Task: estimate the LDA result for the point defect Ga_Li (next to 4 Li, 1 Na and 3 Sc) in NaLi6Sc (space group #166) (1 of 24 replaced).
Answer: DOS within ~0.4 eV of E_F 0.713 states/eV per atom

Q: What does r2SCAN give for ScInN2 (space group P3m1)?
A: The stiffness matrix element C13 is 107.8 GPa, the stiffness matrix element C33 is 164.9 GPa and the stiffness matrix element C44 is 53.33 GPa.

Task: estimate the PET-MAD-S 1.6 (machine-learned potential) result for the neutral point defect V_N (site 2 of 4) in ordered Zr0.5Ti0.5N (space group #65) (pure-element reservoirs, 32-atom supercell).
Answer: E_form 2.86 eV

Task: estimate the PET-MAD-S 1.6 (machine-learned potential) result for the neutral point defect Te_Ga in Ge2SbGaTe5 (space group #156) (pure-element reservoirs, 36-atom supercell) (remark: doubtful: it includes the strain energy of another functional's geometry).
Answer: E_form 1.03 eV

Task: estimate the PBEsol result for Zn4S3O (space group #215).
Answer: theoretical bandgap energy 1.00 eV

Q: What does PBE give for O substituting for N (next to 3 Hf and 3 Zr) in Hf2Zr2CN3 (space group R3m) (16.7% O)?
A: The DOS within ~0.4 eV of E_F is 0.316 states/eV per atom.

Task: estimate the PBEsol result for the point defect Al_Ir in sodium iridate (space group #12) (25% Al substitution).
Answer: a 5.382 Å, lattice parameter b 9.325 Å, cell length c 5.599 Å, mean distance between the dopant and its 6 nearest neighbours 1.966 Å and ΔV/V (per-atom volumes) -2.320 %

Task: estimate the PET-OMAD-S (machine-learned potential) result for a (11-20) slab of cadmium tin diphosphide (space group #156) (d_slab = 4.2 Å).
Answer: specific surface energy 0.47 J m⁻²

Q: What does PBEsol give for a (10-10) slab of NiAs-type vanadium monophosphide (d_slab = 8.0 Å)?
A: The E_vac − E_F is 4.83 eV.

Q: What does PBE give for orthorhombic cobalt ditelluride (space group #58)?
A: The V/N is 22.3 Å3/atom.
As measured, it has a volume of 21.60 Å³/atom (diffraction).

Task: estimate the SevenNet-l3i5 (machine-learned potential) result for a (0001) slab of ScInO3 (space group #148) (d_slab = 4.8 Å).
Answer: specific surface energy 1.09 J m⁻²

Task: estimate the AM05 result for a (001) slab of Ruddlesden-Popper Sr2MnO4 (d_slab = 6.3 Å) (remark: not the ground state).
Answer: net magnetic moment μ 0.43 μB per atom

Task: estimate the r2SCAN result for the neutral point defect V_C in ZrNbC2 (space group #166) (28 atoms/cell).
Answer: average nearest-neighbor outward relaxation at the defect site 0.097 Å and maximum displacement of a host atom from its unrelaxed position 0.127 Å

Task: estimate the PBE result for a (11-20) slab of CoCu (space group #187) (d_slab = 6.1 Å).
Answer: E_vac − E_F 3.89 eV

Task: estimate the PBEsol result for TiTaAl2 (space group Pmmm).
Answer: a 2.816 Å, lattice parameter b 4.073 Å and cell length c 5.606 Å

Task: estimate the PBEsol result for the neutral point defect As_P in GaAl2P2As (space group #44) (pure-element reservoirs, 30-atom supercell).
Answer: E_form 0.28 eV

Q: What does PBE give for Ni4InSb (space group #187)?
A: The a is 4.300 Å, the cell length c is 5.281 Å, the crystal density is 9.258 g/cm^3, the avg. NN distance r_NN is 2.532 Å and the shortest nearest-neighbor distance is 2.482 Å.

Q: What does PET-OMAD-S (machine-learned potential) give for a neutral Li-on-Ga antisite in Li2AuGa (space group F-43m) (32-atom cell, from the pure elements)?
A: The E_form is 0.64 eV.

Task: estimate the PBE result for the neutral point defect O_i in Ba3ZrTi2O9 (space group #164) (30 atoms/cell).
Answer: net spin magnetic moment per cell 2 μ_B and largest on-site spin moment 0.772 μ_B

Task: estimate the PBE+D3(BJ) result for ScBiSb2Te6 (space group #6).
Answer: mean interlayer spacing ⟨d⟩ 10.02 Å

Task: estimate the r2SCAN result for the neutral point defect F_i in ordered Cd0.5Hg0.5Se (space group #115) (pure-element reservoirs, 32-atom supercell) (remark: doubtful: it includes the strain energy of another functional's geometry).
Answer: E_form -1.71 eV

Task: estimate the LDA+SOC result for an ultrathin sheet of beta-gallium(II) selenide (space group #194) (2 layers thick).
Answer: electron affinity 4.26 eV
When GaSe (phase not stated) is measured, the electron affinity is 3.35 eV.

Q: What does LDA give for a (010) slab of CoFe (space group #65) (d_slab = 6.0 Å)?
A: The net magnetic moment μ is 2.14 μB per atom.

Q: What does PBE+D3(BJ) give for a (11-20) slab of Ga2NP (space group #160) (d_slab = 7.1 Å) (remark: doubtful: it includes the strain energy of another functional's geometry)?
A: The specific surface energy is 0.77 J m⁻².

Q: What does vdW-DF-C09 give for a (11-20) slab of nickeline (nickel monoarsenide) (d_slab = 7.2 Å)?
A: The DOS within ~0.4 eV of E_F is 0.631 states/eV per atom.

Task: estimate the HSE06@PBE result for a (10-11) slab of ilmenite-type LN (d_slab = 17.3 Å).
Answer: E_vac − E_VBM 8.60 eV

Q: What does PBE give for trigonal K3NaCr2O8?
A: The theoretical widest DOS gap near the Fermi level E_F is 2.908 eV and the theoretical highest occupied to lowest unoccupied eigenvalue gap is 2.908 eV.

Q: What does LDA give for a (100) slab of MoRuGe2 (space group #4) (d_slab = 14.7 Å) (remark: doubtful: it includes the strain energy of another functional's geometry)?
A: The specific surface energy is 2.39 J m⁻².

Task: estimate the r2SCAN result for a (100) slab of calcium manganate (space group #62) (d_slab = 5.4 Å) (remark: not the ground state).
Answer: largest on-site spin moment 2.764 μ_B

Task: estimate the PBEsol result for a (11-20) slab of ordered Hg0.5Zn0.5S (space group #160) (d_slab = 7.9 Å).
Answer: electron affinity 4.48 eV

Q: What does PBE+D3 give for the point defect Sn_Sb in Sb2Se2Te (space group #166) (+3% biaxial strain in the (0001) plane (indexed on the ordered cell), 1 in 14) (remark: doubtful: it includes the strain energy of another functional's geometry)?
A: The energy of substitution is -0.35 eV.

Q: What does rSCAN give for a (001) slab of scheelite-type barium tungsten oxide (space group #88) (d_slab = 9.7 Å)?
A: The electron affinity is 2.51 eV.